First-principles data

orthorhombic Cd3SeTe2 (space group Imm2, No. 44), (001) biaxial strain, ε∥ = +2.25%, ε⊥ = 0 by HSE06@PBE → calculated band gap 1.17 eV
SnGe (space group F-43m) by AM05 → density of states at the Fermi level 0.053 states/eV per atom
trigonal Mg2GeO4 (space group P-3m1, No. 164), +0.5% isotropic strain within the (0001) plane by DFT-PBE → static dielectric constant 9.2
NiCu3 (space group R-3m) by DFT (LDA) (remark: doubtful) → mean Fermi velocity 5.510 10⁵ m/s
orthorhombic Cu2GeSe3 by DFT-r2SCAN → density of states within about 0.2 eV of the Fermi level 0.127 states/eV per atom
trigonal cadmium cobalt oxide (CdCo5O6) (space group P3m1, No. 156), 8 GPa by MACE-MPA-0 (machine-learned potential) → volume 12.4 Å³ per atom
fcc Nb by TPSS → volume 18.5 Å³ per atom; vs lab value: Nb (Im-3m): volume = 18.56 Å³/atom (diffraction)
rhombohedral indium aluminum oxide (InAlO3) (space group R3c, No. 161), fixed ScAlO3 cell by LAK → hole mass (harmonic mean over directions) 2.529 m_e
CsPbBrCl2 perovskite (space group P4/mmm, No. 123) by DFT (LDA) → electron effective mass 0.17 electron masses
monoclinic aluminum tantalum bismuth oxide (Al2TaBiO8) (space group P2, No. 3) by DFT-r2SCAN (remark: doubtful) → hole mass (harmonic mean over directions) 2.174 m_e
Cs2HfCl6 (space group Fm-3m) by MACE-MPA-0 (machine-learned potential) → formation energy -2.17 eV per atom
monoclinic sodium lithium aluminum oxide (NaLiAl2O4) (space group C2/m, No. 12), shear strain of +3.6% between the [001] and [010] directions by DFT-PBEsol → lowest optical phonon at the zone centre (negative if imaginary) 172.5 cm⁻¹